DFT results

compound, space group, case, experiment, method, remark, result
HfZrSe2Te2, "P-3m1, trigonal", -, -, optB88-vdW, doubtful, density of states within about 0.4 eV of the Fermi level 0.245 states/eV per atom
AgCu6 (001), "C2/m, monoclinic", slab thickness = 17.2 Å, -, PBEsol, -, work function 4.43 eV
PtAgCu2 (110), "Pmm2, orthorhombic", slab thickness = 4.4 Å, -, PBEsol, -, work function 5.15 eV
rock-salt ZnO, Fm-3m, "(001) surface, 8.5 Å film", "bulk ZnO (hexagonal, P63mc): band gap = 3.3 eV", PBE, -, computed smallest direct gap 1.920 eV
FeSbS, "P21/c, monoclinic", -, volume = 16.63 Å³/atom (diffraction), PET-OMAD-S (machine-learned potential), -, volume 16.0 Å³ per atom
24H-CdI2, -, "2D sheet, N = 4 layers", -, PBE+D3(BJ), -, ionization potential 6.23 eV
TaMo, "Cmmm, orthorhombic", -, -, PBEsol, -, density of states within about 0.2 eV of the Fermi level 0.669 states/eV per atom; mean Fermi velocity 6.945 10⁵ m/s
InAl2 (10-10), "P-3m1, trigonal", slab thickness = 15.9 Å, -, PBE+D3(BJ), doubtful: it includes the strain energy of another functional's geometry, surface energy 0.52 J/m²